First-principles data

trigonal hafnium molybdenum oxide (HfMo2O8) in P-3m1, #164
functional: r2SCAN+D3(BJ)
E_f: -2.5 eV per atom

orthorhombic zinc tin oxide (ZnSnO3) in Amm2, #38
functional: PBE0+SOC
V/N: 17 Å^3/atom

trigonal Hf2Se3Te3Ti in P3m1, #156
functional: r2SCAN
calculated energy band gap: 0.0 eV

trigonal barium indium aluminum germanide (BaInAlGe2) in P3m1, #156
functional: PBEsol
min. optical phonon freq. at Γ (imag. as negative): 52.06 cm-1

rhombohedral AsBiLu2 in R-3m, #166
functional: PBEsol
DOS near EF (about ±0.2 eV): 0.198 states/eV per atom
avg. Fermi velocity vF: 7.015 10⁵ m/s
VRH shear modulus G: 43.27 GPa
modulus of elasticity (Hill average): 108.4 GPa
elastic stiffness c11: 123.2 GPa
elastic stiffness c12: 36.79 GPa

rhombohedral Sr2IrGa intermetallic in R3m, #160
functional: HSE06
remark: doubtful
avg. Fermi velocity vF: 4.626 10⁵ m/s

CaPbMo2O8 in I-4
functional: LDA
E_f: -2.4 eV per atom

orthorhombic indium bismuth sulfide (InBiS3) in Pnma, #62
functional: r2SCAN
ρ_calc: 5.686 g/cm³
nearest-neighbor distance averaged over all atoms: 2.607 Å
a-axis lattice constant: 9.433 Å
unit-cell edge length b: 3.927 Å
length of lattice vector c: 13.25 Å
mean Bi–neighbor distance (3 nearest neighbors): 2.661 Å
observed: InBiS3 (Pnma): a = 9.927, b = 3.889, c = 13.222 Å (film, 500 nm, X-ray diffraction, on the paper's own axes)

tetragonal B2NP in P-4m2, #115
functional: r2SCAN-L
calculated energy band gap: 1.5 eV

SrTiF6 in Fm-3m
functional: HSE12
calculated energy band gap: 7.8 eV

tetragonal YZrInGa intermetallic in P4mm, #99
functional: SevenNet-l3i5 (machine-learned potential)
bulk modulus B: 82 GPa

tetragonal cesium copper chloride (CsCuCl2) in P4/nmm, #129
functional: MACE-MPA-0 (machine-learned potential)
E_f: -1.3 eV per atom